Calculated properties

- MoReTe₄ (#8): PBE+D3(BJ) a-axis length 14.25 Å, lattice constant b 3.389 Å, c 6.184 Å, theoretical density 8.950 g/cm3, average nearest-neighbour interatomic distance 2.691 Å, lattice parameter β (conventional cell) 100.0 °
- MoTe₂, freestanding sheet: PET-OMAD-S (machine-learned potential) in-plane ⟨Y2D⟩ 87.73 N/m
- MoSTe (#6): rev-vdW-DF2 enthalpy of formation -0.6 eV atom⁻¹
- ordered W₀.₅Mo₀.₅PBr (#187), at 2 GPa: vdW-DF-cx density of states within about 0.2 eV of the Fermi energy 0.896 states/eV per atom
- ordered Sn₀.₈Si₀.₂Se₂ (#164): MACE-MPA-0+D3(BJ) (machine-learned potential) wavenumber of the lowest-lying optical phonon at the Brillouin zone centre (negative if imaginary) 11.32 cm-1
- SnPtSe₄, freestanding sheet, -2% biaxial strain in its plane: PBEsol electron affinity χ 4.6 eV
- In3GaSb3As (Amm2): PET-OMAD-S (machine-learned potential) wavenumber of the lowest-lying optical phonon at the Brillouin zone centre (negative if imaginary) 27.76 cm-1
- Mn2TiSnO6 (R3): LDA+U hole effective mass (harmonic mean over directions) 2.124 m_e, maximum local spin moment 4.522 Bohr magnetons
- FeB-type TiSi (Pnma), +3% uniaxial strain along [010], other dimensions held: MACE-MPA-0 (machine-learned potential) wavenumber of the lowest-lying optical phonon at the Brillouin zone centre (negative if imaginary) 140.2 cm-1
- TiTaVSi6 (P2), -3% biaxial strain in the (001) plane, other dimensions held: PBEsol density of states within about 0.2 eV of the Fermi energy 0.263 states/eV per atom, strain energy 40.38 meV per atom, average in-plane normal stress (+ tensile, − compressive) -17.01 GPa
- 4H-Ge, +1% biaxial strain in the (0001) plane: GFN1-xTB (tight binding) mean atomic volume 25 Å³/atom [observed: unstrained Ge (Fd-3m): volume = 22.63 Å³/atom (diffraction)]
- L10 VIr (P4/mmm), -0.75% biaxial strain in the (001) plane: PBEsol a-axis length 2.700 Å, c 3.681 Å, theoretical density 15.04 g/cm3, average nearest-neighbour interatomic distance 2.652 Å, shortest center-to-vertex distance in the V coordination polyhedron 2.652 Å, longest V–neighbour distance in the first coordination sphere 2.700 Å [observed: unstrained VIr (P4/mmm): a = 2.77, c = 3.651 Å (diffraction)]